Simulation summary

## Co5IrMoTa [Amm2, no. 38], +3% (001) biaxial strain
SevenNet-0 (machine-learned potential) results
V/N: 13 A^3/atom

## AlInO3 [R3c, no. 161]
MACE-MPA-0 (machine-learned potential) results
elastic stiffness constant C44: 84.40 GPa

## Co3RuGeSi3 [R3, no. 146]
PET-OMat-S (machine-learned potential) results
bulk modulus: 196 GPa

## orthorhombic potassium niobate, [001], [010] shear strain component = +4.5%
PBE results
strain-induced change in total energy: 1.162 meV atom⁻¹
shearing stress: 0.592 GPa

## MoCrGe2S2 [P2/m], -3% biaxial strain in the (001) plane
PBEsol results
longest S bond length in the first coordination shell: 2.344 Å
(001) out-of-plane strain: 2.880 %

## cubic perovskite strontium stannate, at 2.5 GPa
PBEsol results
V/N: 13 A^3/atom
measured: SrSnO3 (Pnma) at ambient pressure: volume = 13.13 Å³/atom (diffraction)

## Hf3SiO8 [C2/m, no. 12]
PBE results
mass per unit volume: 8.371 g/cc
average nearest-neighbour interatomic distance: 1.926 Å
lattice parameter a: 9.285 Å
lattice constant b: 6.228 Å
lattice constant c: 4.745 Å
conventional unit-cell parameter β: 90.27 deg

## lanthanum aluminate (LaAlO3) [I4/mcm, no. 140]
GW (G0W0@PBE) results
calculated direct gap E_g,dir: 4.981 eV
measured: LaAlO3 (perovskite, R-3c): band gap = 5.6 eV

## Zn5MgO6 [Cm, no. 8], -2.25% (001) biaxial strain
PBE results
direction-averaged hole mass m_h (harmonic mean): 0.599 m₀
strain-induced change in total energy: 6.917 meV atom⁻¹
average in-plane stress (tensile positive): -3.917 GPa

## PdCo3 [P-6m2, no. 187], with the lattice vectors of Co3Cu
PBE results
Drude plasma frequency for light polarized along c: 5.308 eV
orientationally averaged ρλ figure of merit: 6.881 10⁻¹⁶ Ω m²
ρλ figure of merit for basal-plane transport: 6.069 10⁻¹⁶ Ω m²
c-axis resistivity–mean free path product: 9.392 10⁻¹⁶ Ω m²

## MoW [Cmmm, no. 65], [100], [001] shear strain component = +4.5%
EAM (force field) results
strain-induced change in total energy: 13.41 meV atom⁻¹
shearing stress: 6.054 GPa

## Bi2S3, sheet, +1.5% uniaxial strain along a shortest lattice vector
PET-MAD-S 1.6 (machine-learned potential) results
strain-induced change in total energy: 1.106 meV atom⁻¹
uniaxial stress (tension positive): 0.851 N/m

## Sn3SiO8 [C2/m], on the lattice of Sn3GeO8
PBE0@PBE results
calculated electronic band gap: 3.0 eV

## In2GaN2As [P3m1], -2% uniaxial strain along [0001]
PET-OMAD-S (machine-learned potential) results
strain-induced change in total energy: 2.857 meV atom⁻¹
σ (uniaxial, tension positive): -2.581 GPa

## CrV2Zn2O8 [Cmce, no. 64]
PBE+U results
highest spin magnetic moment among all atomic sites: 3.060 μ_B

## KYHg2Cl8 [Cm]
PBEsol results
average distance from the Hg site to its first coordination shell: 2.778 Å